compound	space group	system	method	result	lab value
Co	Fm-3m	-	LDA (VWN)	total magnetic moment per atom 1.58 μB per atom	saturation moment per atom 1.8 μB (fcc)
alpha-V₂O₅	Pmmn	(010) surface plane, 11.5-Å-thick slab	PBEsol	calculated smallest direct gap 1.579 eV	bulk V2O5 (Pmmn): smallest direct gap 2.3 eV (powder, diffuse reflectance)